DFT results

LDA run on tetragonal potassium manganese fluoride (I4/mcm, #140), uniaxially strained by +3% along [001] (remark: not the ground state) finished: volume = 14 Å³/atom; vs measured: unstrained KMnF3 (Pm-3m): volume 14.65 Å³/atom (293 K, diffraction)
HSE06 run on V3MoC4 (Imma, #74) (remark: doubtful: it includes the strain energy of another functional's geometry) finished: energy of formation = -0.4 eV/atom
rev-vdW-DF2 run on NbTe2 (P63/mmc), +2% biaxial strain in the (0001) plane, other dimensions held finished: density of states within about 0.4 eV of the Fermi level = 0.687 states/eV per atom, energy relative to the unstrained cell = 8.336 meV/atom, mean in-plane stress, positive in tension = 2.607 GPa
r2SCAN run on TaRh3Co3Al (Amm2, #38) finished: lattice constant a = 4.202 Å, lattice constant b = 5.321 Å, lattice constant c = 9.178 Å, density = 11.22 g/cm³, mean distance to the nearest neighbour = 2.557 Å, shortest distance from Al to its first shell of neighbours = 2.565 Å
PET-MAD-S 1.6 (machine-learned potential) run on Mg3CdZn2Se6 (Cm) finished: bulk modulus = 52 GPa
GFN1-xTB (tight binding) run on tungsten diselenide (P-6m2, #187), under 2 GPa pressure finished: mean electron mass = 0.60 m_e
HSE06+BSE run on CsH3Cd2S2O10 (C2/m, #12), at the lattice parameters of CsH3Cu2S2O10 finished: binding energy of the lowest direct exciton = 0.969 eV, refractive index at 589 nm with excitons = 1.740
HSE06 run on InGe2Te3 (Immm, #71) finished: density of states within about 0.2 eV of the Fermi level = 0.301 states/eV per atom